DFT results

We ran PBEsol on monoclinic Nb<sub>3</sub>Ta<sub>3</sub>As<sub>3</sub>Sb<sub>2</sub>P [C2] (biaxially strained by -0.75% in the (001) plane) and found that its mean atomic volume is 17.8 Å³ per atom.
When orthorhombic V-Pt compound V<sub>2</sub>Pt [Fmmm] is calculated with LDA, the near-Fermi-level density of states (DOS, window half-width ≈ 0.2 eV) is 1.191 states/eV per atom and the average v<sub>F</sub> is 2.860 10⁵ m/s.
We ran PBEsol on orthorhombic yttrium aluminum silicide (Y<sub>2</sub>AlSi<sub>2</sub>) [Immm] and found that its mean atomic volume is 19.8 Å³ per atom. In experiments on it, the volume is 20.17 Å³/atom (diffraction).
We ran DD-PBE0 on trigonal scandium indium nitride (Sc<sub>2</sub>InN<sub>3</sub>) [P-3m1] (-0.5% axial strain in the [0001] direction) and found that its calculated smallest direct gap is 2.896 eV.
We ran SG4 on monoclinic Ba-Ag-In compound Ba<sub>2</sub>Ag<sub>3</sub>In [Cm] and found that its formation energy is -0.26 eV atom⁻¹.
When Li4AgCl5 [R3m] is calculated with PBEsol, the lowest ω<sub>opt</sub>(Γ) (< 0 if imaginary) is 20.92 cm⁻¹, the one-third of the trace of the high-frequency dielectric tensor is 2.807, the direction-averaged n(0) is 1.675 and the birefringence (n<sub>e</sub> − n<sub>o</sub>) is -0.008.
We ran PET-OMAD-S+D3(BJ) (machine-learned potential) on rhombohedral Ba<sub>2</sub>GeI<sub>6</sub> [R-3m] and found that its mean atomic volume is 40.9 Å³ per atom.
When AlFBrI [R3m] is calculated with r2SCAN+D3(BJ) (remark: doubtful), the reciprocal of the direction-averaged inverse hole effective mass is 0.502 m₀.
When TaVCrRu [P4mm] is calculated with optB88-vdW, the formation energy is -0.25 eV atom⁻¹.
When Mo4GaGe [P4/mmm] is calculated with MACE-MPA-0 (machine-learned potential), the elastic modulus C<sub>44</sub> is 81.48 GPa, the Poisson's ratio ν<sub>H</sub> in the Hill approximation is 0.342, the longitudinal sound velocity v<sub>l</sub> (polycrystalline) is 5.852 km/s, the polycrystalline transverse sound velocity is 2.867 km/s and the elastic-constant Debye temperature T<sub>D</sub> is 386.3 K.
When TaMo3 [Fm-3m] is calculated with PBEsol, the formation energy is -0.12 eV atom⁻¹.
We ran LDA on orthorhombic cesium calcium tantalum oxide (CsCa<sub>2</sub>TaO<sub>5</sub>) [Immm] and found that its mean atomic volume is 14.4 Å³ per atom.
When V3Re [Fm-3m] is calculated with HSE06, the near-Fermi-level density of states (DOS, window half-width ≈ 0.2 eV) is 0.817 states/eV per atom and the average v<sub>F</sub> is 5.332 10⁵ m/s.
We ran SOGGA on cubic boron phosphide (biaxially strained by -3.6% in the (111) plane) and found that its strain energy per atom is 46.48 meV/atom and its mean in-plane stress σ<sub>∥</sub> (positive = tensile) is -19.10 GPa.
When orthorhombic ordered Ga<sub>2</sub>S<sub>2</sub>Te<sub>0.5</sub>Se<sub>0.5</sub> [Imm2] is calculated with HSE06, the calculated smallest direct gap is 3.126 eV and the reciprocal of the direction-averaged inverse hole effective mass is 2.096 m₀.
We ran Stillinger-Weber (force field) on orthorhombic Zn<sub>3</sub>S<sub>2</sub>Te [Imm2] (remark: without LO-TO splitting) and found that its highest optical phonon frequency at Γ is 445 cm⁻¹.
When monoclinic potassium strontium cadmium sulfide (K<sub>2</sub>SrCd<sub>2</sub>S<sub>4</sub>) [C2/m] (using the K<sub>2</sub>SrZn<sub>2</sub>S<sub>4</sub> cell parameters) is calculated with HSE06, the calculated band-gap energy is 2.76 eV.
When orthorhombic lead cadmium telluride (Pb<sub>3</sub>CdTe<sub>4</sub>) [Pmmm] (biaxially strained by -1% in the (001) plane) is calculated with PBEsol (remark: without LO-TO splitting), the highest optical phonon frequency at Γ is 115 cm⁻¹.
We ran PBEsol on cubic Mg-Ti-Cu-Pt compound MgTiCuPt [F-43m] and found that its lowest ω<sub>opt</sub>(Γ) (< 0 if imaginary) is 94.13 cm⁻¹, its e-ph coupling constant is 0.525 and its 300 K electron mean free path is 2.690 nm.
We ran LDA on hexagonal calcium gold arsenide (CaAuAs) [P6<sub>3</sub>mc] and found that its G<sub>H</sub> is 36.21 GPa, its aggregate Young's modulus Y (VRH) is 92.74 GPa, its elastic modulus C<sub>11</sub> is 174.3 GPa, its elastic modulus C<sub>12</sub> is 97.32 GPa, its elastic modulus C<sub>13</sub> is 35.28 GPa and its elastic modulus C<sub>33</sub> is 64.22 GPa.
We ran optB86b-vdW on cubic francium cesium titanium chloride (FrCsTiCl<sub>6</sub>) [F-43m] (remark: doubtful) and found that its reciprocal of the direction-averaged inverse hole effective mass is 2.117 m₀.
When MgNi2Al [P4/mmm] is calculated with PET-OMat-S (machine-learned potential), the mean atomic volume is 13.0 Å³ per atom.
We ran PBEsol on tetragonal Sr-Y-Zn compound SrYZn [I4/mmm] (remark: without LO-TO splitting) and found that its highest optical phonon frequency at Γ is 158 cm⁻¹.
We ran PBEsol on WSnO4 [Pnna] and found that its mean atomic volume is 13.6 Å³ per atom. Measurements on WSnO4 (Pnna) find a volume of 13.65 Å³/atom (diffraction).